Experiment gives GaV4S8 (F-43m) a volume of 17.34 Å³/atom (diffraction). cubic GaV4S8 was studied in r2SCAN0, where its mean atomic volume equals 18.7 Å³/atom.